At the r²SCAN+rVV10 level, orthorhombic CuAsTe in Pnma shows a calculated band gap of 0.0 eV.
According to evGW0, tetragonal SrMg₂As₂ in I4/mmm has a calculated band gap of 1.4 eV.
At the r²SCAN+rVV10 level, hexagonal Cs₃K₂AuSb₂ in P6₃/mmc shows a calculated band gap of 0.7 eV.
At the DFT (r2SCAN) level, monoclinic BiFeS in P2₁/c (treated as non-magnetic) shows a calculated band gap of 0.3 eV.
At the G0W0 with spin-orbit coupling level, SrSiH6 in R-3 shows a calculated band gap of 4.3 eV.
At the hybrid DFT (HSE06) level, orthorhombic LaCuO₃ in Pnma shows a calculated band gap of 1.1 eV.
According to hybrid DFT (HSE06), monoclinic Pb₂SnF₆ in P2₁/c has a calculated band gap of 4.5 eV.
According to DFT (r2SCAN), orthorhombic silicon nitride imide in Cmc2₁ has a calculated band gap of 5.6 eV.
Experimentally, GaP (F-43m) has a band gap of 2.2 eV (surface-barrier photoresponse). According to G0W0 with spin-orbit coupling, cubic gallium phosphide has a calculated band gap of 2.4 eV.
At the hybrid DFT (HSE06) level, orthorhombic NaInTeSe in I2₁2₁2₁ shows a calculated band gap of 2.2 eV.
At the DD-RSH-CAM with spin-orbit coupling level, tetragonal TlAlSe₂ in I4/mcm shows a calculated band gap of 1.0 eV.
Experiment gives BaZrO3 (perovskite, Pm-3m) a band gap of 5.0 eV (powder, optical spectroscopy). According to hybrid DFT (HSE06), orthorhombic barium zirconate in Imma has a calculated band gap of 4.7 eV.
At the DFT (r2SCAN) level, rhombohedral MnFe₃Rh₄ in R3̄m shows a calculated band gap of 0.0 eV.
At the HSE06 with spin-orbit coupling level, tetragonal PbSnSeS in P4mm shows a calculated band gap of 0.0 eV.
At the G0W0 with spin-orbit coupling level, BaCN2 in I4/mcm shows a calculated band gap of 4.7 eV.
According to hybrid DFT (HSE06), RbSn2F5 in Imm2 has a calculated band gap of 4.5 eV.
At the hybrid DFT (HSE06) level, triclinic La₆PtBr₁₀ in P1̄ shows a calculated band gap of 0.7 eV.
According to DFT (PBEsol), K3Ni2P2 in C2/m has a calculated band gap of 0.0 eV.
At the DFT (r2SCAN) level, cubic DyRhBi in F4̄3m (remark: 4f levels left out) shows a calculated band gap of 0.0 eV.
According to hybrid DFT (HSE06), orthorhombic Na₂SrSbH in Pmma has a calculated band gap of 0.9 eV.
According to DD-r²SCANH with spin-orbit coupling, ZnAlSbTe in R3m has a calculated band gap of 1.9 eV.
At the hybrid DFT (HSE06) level, monoclinic Hg₂Sn₃S₈ in C2/m shows a calculated band gap of 1.5 eV.
As measured, Cu2ZnSiS4 (α, orthorhombic) has a band gap of 3.04 eV. At the HSE06 with spin-orbit coupling level, wurtzite-kesterite copper zinc silicon sulfide shows a calculated band gap of 3.1 eV.
At the hybrid DFT (HSE06) level, ZnSb2 in C2221 shows a calculated band gap of 1.2 eV.